{"formula": "lithium orthoniobate", "sg": "I4/mmm", "xc": "vdW-DF2", "theoretical direct gap E_g,dir [eV]": 1.143}
{"formula": "In4S4TeSe", "sg": "Imm2", "xc": "LAK", "theoretical direct gap E_g,dir [eV]": 2.214}
{"formula": "ordered AlP0.2As0.8", "sg": "Imm2", "xc": "HISS+SOC", "theoretical direct gap E_g,dir [eV]": 2.355, "directionally averaged hole effective mass (harmonic mean) [mₑ]": 0.285}
{"formula": "w-boron nitride", "case": "-3% strain applied along the [11-20] axis", "xc": "QSGW", "theoretical direct gap E_g,dir [eV]": 10.83, "measured": "BN (hexagonal layered, P63/mmc): smallest direct gap 6.36 eV (film, 300 K, photocurrent excitation spectroscopy)"}
{"formula": "aluminum monosulfide", "sg": "R-3m", "case": "same cell size and shape as GaS", "xc": "N12-SX", "theoretical direct gap E_g,dir [eV]": 3.262}
{"formula": "W2BaO6", "sg": "C2/m", "xc": "HISS+SOC", "theoretical direct gap E_g,dir [eV]": 3.083, "G_H [GPa]": 48.10, "Young's modulus E in the Hill approximation [GPa]": 126.2, "isotropic Poisson ratio (VRH)": 0.312, "polycrystalline P-wave velocity [km s⁻¹]": 4.867, "speed of sound (shear waves, polycrystal) [km s⁻¹]": 2.544}
{"formula": "CsRbAl2S4", "sg": "C2", "case": "-3% uniaxial strain along [010], other dimensions held", "xc": "MS0", "theoretical direct gap E_g,dir [eV]": 4.309}
{"formula": "Zn4CdS4Se", "sg": "Imm2", "case": "same cell size and shape as MgZn4S4Se", "xc": "HISS+SOC", "theoretical direct gap E_g,dir [eV]": 3.176}